Simulation summary

As measured, Ag2 Sr1 (Imma) has a = 4.817, b = 7.71, c = 8.263 Å (diffraction, on the paper's own axes). When Ag2 Sr1 in Imma is calculated with PBE, the lattice parameter a is 4.849 Å, the lattice parameter b is 7.771 Å, the lattice constant c is 8.389 Å, the density is 6.374 g cm⁻³, the mean nearest-neighbour (NN) spacing is 3.003 Å and the minimum nearest-neighbour distance is 2.831 Å. We ran LDA on the (0 0 1) surface plane of Ge6 Nb1 Ta2 in C222 (6.8 Å film) and found that its N(E) within ~0.2 eV of E$_{F}$ is 0.965 states/eV per atom. When the (10-11) surface of MgAl4 in R-3m (10.1 Å film) is calculated with LDA, the E$_{vac}$ − E$_{F}$ is 3.80 eV. We ran optB88-vdW on Sn substituting for Sb in Ti4Sb3 in I-43d (1 in 12) and found that its N(E) within ~0.4 eV of E$_{F}$ is 0.915 states/eV per atom. We ran PET-OMat-S+D3(BJ) (machine-learned potential) on Ca6N2SbAs in Fm-3m and found that its Hill shear modulus is 56.19 GPa, its Young's modulus (Voigt–Reuss–Hill average) is 130.3 GPa, its highest Γ-point phonon frequency of the simulation cell is 459.3 1/cm and its enthalpy of mixing ΔH$_{mix}$ from the Pm$\bar{3}$m end members Ca$_{3}$NSb and Ca$_{3}$NAs is 5.426 meV atom⁻¹. When Al3 As1 Ga1 P3 in Amm2 is calculated with HSE03 (remark: doubtful: it includes the strain energy of another functional's geometry), the enthalpy of mixing ΔH$_{mix}$ from the Amm2 end members Ga$_{4}$P$_{3}$As and Al$_{4}$P$_{3}$As is -2.288 meV atom⁻¹. We ran PBE+D3(BJ) on the (010) surface of Sb4SeTe5 in C2/m (4.2 Å film) (remark: doubtful: it includes the strain energy of another functional's geometry) and found that its surface energy σ is 0.50 J/m². We ran optB86b-vdW on a neutral missing O atom ($\mathrm{v_{O}}$) in CaCl2-type germanium dioxide (under -1% of biaxial strain in the (100) plane, 24-atom cell, Ge-rich) (remark: doubtful: it includes the strain energy of another functional's geometry) and found that its formation energy is 1.90 eV.